How well do first-principles methods describe langasite-type Ba3Zn3P2TeO14?

### Lattice constant c
| source | value | notes |
|---|---|---|
| lab | 5.282 Å | 293 K, diffraction |
| DFT (PBE) | 5.352 Å | calculated |

### Volume
| source | value | notes |
|---|---|---|
| lab | 14.28 Å³/atom | 293 K, diffraction |
| PBE+D3 | 15.03 Å³/atom | calculated |
| HSE06 hybrid DFT | 14.49 Å³/atom | calculated |
| MACE-MPA-0 (machine-learned potential) | 15.02 Å³/atom | calculated |
| DFT (PBE) | 14.99 Å³/atom | calculated |
| r2SCAN meta-GGA | 14.35 Å³/atom | calculated |
| r²SCAN+rVV10 | 14.14 Å³/atom | calculated |

### Lattice constant a
| source | value | notes |
|---|---|---|
| lab | 8.474 Å | 293 K, diffraction |
| DFT (PBE) | 8.625 Å | calculated |